First-principles data

The (0 1 0) surface of monoclinic Al3InP2Sb2 [Cm, No. 8] (film thickness 10.6 Å) was studied in DFT-PBE, where its EA equals 4.28 eV.
Within DFT-PBE, monoclinic Sn2GeSi5 [Pm, No. 6] is found to have a Hill-averaged shear modulus GH of 46.26 GPa, a Hill Young's modulus EH of 112.8 GPa, a maximum phonon frequency at Γ (simulation cell) of 469.7 1/cm and an energy of mixing ΔE_mix (reference states: Sn3Si5 and Ge3Si5, both in space group Pm) of 7.101 meV/atom.
A neutral Al-on-Ga antisite in GaAl3O6 [R3] (40-atom cell, from the pure elements) was studied in DFT (LDA) (remark: doubtful: it includes the strain energy of another functional's geometry), where its defect formation energy equals -2.83 eV.
monoclinic Ga3Te2S [C2/m, No. 12] was studied in PET-MAD-S 1.6+D3(BJ) (machine-learned potential), where its incompressibility equals 23 GPa.
The (010) surface of W2SiGe3 [Amm2] (4.7 Å film) was studied in DFT-PBE, where its surface energy γ equals 1.63 J m-2.
Within DFT-PBE, the (0 0 1) surface of cubic Ni [Fm-3m, No. 225] (film thickness 3.5 Å) is found to have an electronic density of states near the Fermi level (within about 0.2 eV) of 1.658 states/eV per atom, a near-EF spin polarization of -78.46 % and a largest on-site spin moment of 0.756 Bohr magnetons.
Within DFT-PBE, SnCdSeTe [R3m] (remark: doubtful) is found to have an electronic density of states near the Fermi level (within about 0.2 eV) of 0.138 states/eV per atom.
Within DFT-PBEsol, the (11-20) surface of hexagonal NbMoN2 [P-6m2, No. 187] (film thickness 8.7 Å) is found to have an electronic density of states near the Fermi level (within about 0.2 eV) of 0.413 states/eV per atom.
In the lab, Ir2Al9 (P21/c) shows a volume of 16.23 Å³/atom (diffraction). Within PET-OMat-S (machine-learned potential), monoclinic Ir2Al9 [P21/c, No. 14] is found to have a V/N of 16.5 Å3/atom.
A (010)-oriented film of FeSb2 (ca. 13 Å thick, outermost antimony exchanged for tin) was studied in DFT (LDA), where its electronic density of states near the Fermi level (within about 0.2 eV) equals 0.676 states/eV per atom, its near-EF spin polarization equals 3.19 % and its largest on-site spin moment equals 1.390 Bohr magnetons.
Within DFT-PBEsol, the S_N defect in rhombohedral Ti4C3N [R-3m, No. 166] (sublattice concentration 1/4) is found to have an a-axis length of 3.058 Å, a unit-cell parameter c of 29.86 Å, an average distance from the impurity site to the 6 nearest atoms of 2.310 Å and a relative change in volume per atom of 3.378 %.
A neutral Mo-on-W antisite in TaWMoN3 [P3m1] (24-atom cell) was studied in DFT-PBEsol, where its mean radial displacement of the defect's first coordination shell (positive outward) equals 0.018 Å and its max. displacement of host atoms equals 0.020 Å.
Within DFT-HSE06, monoclinic MoTa2VO8 [Cm, No. 8] is found to have a magnetization M of 0.25 μB/atom.
Within r²SCAN+D3(BJ), Zr3S2Se2Te2 [C2] is found to have a Zr–neighbour distance averaged over the 6 closest atoms of 2.720 Å.
tetragonal NbC [I4/mmm, No. 139] (+1.6% biaxial strain in the (001) plane) was studied in DFT-PBEsol, where its electronic density of states near the Fermi level (within about 0.4 eV) equals 0.369 states/eV per atom.
The (0001) surface of β-Sn3N4 [P63/m, No. 176] (film thickness 3.4 Å) was studied in DFT (LDA), where its EA equals 5.20 eV.
The Al_Pb defect (site 1 of 5) in rhombohedral Pb5S3SeTe [R3m, No. 160] (sublattice concentration 1/20) was studied in DFT-PBEsol, where its a-axis length equals 4.269 Å, its unit-cell parameter c equals 51.78 Å, its average distance from the impurity site to the 6 nearest atoms equals 2.503 Å and its relative change in volume per atom equals -1.423 %.
Within DFT (LDA), the C_N defect in wurtzite InN (25% C doping) (remark: doubtful) is found to have a cell spin magnetic moment of 0.000 Bohr magnetons and a largest on-site spin moment of 0.000 Bohr magnetons.
Zn substituting for Ga in Ga2AlSb3 [I-4m2] (under -1% of biaxial strain in the (001) plane, 1 in 10) was studied in DFT-PBEsol (remark: doubtful), where its substitutional energy equals 0.37 eV.
monoclinic TaW2CN2 [Cm, No. 8] was studied in DFT-PBEsol, where its electronic density of states near the Fermi level (within about 0.4 eV) equals 0.278 states/eV per atom.
As measured, RbH (Fm-3m) has a volume of 27.50 Å³/atom (diffraction). Within SevenNet-0+D3(BJ) (machine-learned potential), rock-salt RbH [Fm-3m, No. 225] is found to have a V/N of 27.0 Å3/atom.
Within HSE03, a (0001) film of MgTiO3 (about 9 Å thick, with Ge for the outermost Mg) is found to have a calculated lowest direct band-gap energy E_dir of 3.544 eV.
Within DFT-PBE, the (1 1 1) surface of cubic CaCl2 [Fm-3m, No. 225] (film thickness 7.6 Å) is found to have a VBM depth below vacuum of 7.38 eV.
Within DFT-PBE, the V_Zn[0] defect in monoclinic Mg3Zn2O5 [C2/m, No. 12] (calculated in a cell of 30 atoms) is found to have a cell spin magnetic moment of 2 Bohr magnetons and a largest on-site spin moment of 0.205 Bohr magnetons.